Calculated properties

ZnSiN2 [I-42d], +2% biaxial strain in the (110) plane
functional: PBEsol
remark: without LO-TO splitting
ω_max(Γ): 847 cm⁻¹

NbCo5 [Cmmm]
functional: SevenNet-0 (machine-learned potential)
remark: doubtful: it relaxed to a cell whose proportions differ from the given one's by over 8%
cell volume per atom: 11.7 Å³/atom

Ga2AsBi [I-42d, no. 122]
functional: PBEsol
E_form: -0.11 eV per atom

LuRbO2 [P63/mmc, no. 194]
functional: MACE-MPA-0 (machine-learned potential)
remark: without LO-TO splitting
ω_max(Γ): 532 cm⁻¹

Al3La2C [Imm2, no. 44]
functional: PET-OMAD-S (machine-learned potential)
E_form: -0.16 eV per atom

CoSr2BaSi2O8 [P-3m1, no. 164]
functional: rigid-ion Morse (force field)
elastic stiffness c44: 38.10 GPa
isotropic Poisson ratio (VRH): 0.278
polycrystalline longitudinal sound velocity: 5.563 km s⁻¹
polycrystalline transverse sound velocity: 3.086 km s⁻¹
Debye characteristic temperature from elastic data: 428.7 K

Cs2TeBr3Cl3 [Cm, no. 8]
functional: PBEsol
remark: doubtful: it relaxed to a cell whose proportions differ from the given one's by over 8%
polycrystalline transverse sound velocity: 1.236 km s⁻¹
Debye characteristic temperature from elastic data: 126.4 K

Ti2PbSrO6 [Pmm2, no. 25]
functional: PBEsol
lowest ω_opt(Γ) (< 0 if imaginary): 61.58 cm⁻¹

ordered In0.4Ga0.6As [Imm2, no. 44]
functional: LDA
remark: doubtful: it includes the strain energy of another functional's geometry
E_form: -0.25 eV per atom

GaAl4NAs4 [I-4, no. 82]
functional: HSE06
remark: doubtful
m_e*: 0.30 m0

NbTa3 [Immm], at 8 GPa
functional: AM05
cell volume per atom: 17.0 Å³/atom

Cu2ZnSnSeTe3 [Cm], +3% biaxial strain in the (001) plane
functional: PET-OMat-S (machine-learned potential)
remark: without LO-TO splitting
ω_max(Γ): 186 cm⁻¹

MgLi2GeSe2S2 [C2, no. 5]
functional: GAM
remark: doubtful: it includes the strain energy of another functional's geometry
E_form: -0.79 eV per atom

AgYSr2Se4 [P2/m, no. 10]
functional: DD-PBE0
calculated E_g: 1.78 eV

PtIn2 [Fm-3m]
functional: r²SCAN
remark: doubtful: two programs disagree under PBEsol
cell volume per atom: 21.9 Å³/atom
measured: volume = 21.48 Å³/atom (diffraction)

rhombohedral WS2, sheared by +3% between the [1-100] and [11-20] axes
functional: GFN1-xTB (tight binding)
energy difference ΔE with respect to the unstrained lattice: 3.998 meV per atom
shear component of the stress tensor: 2.518 GPa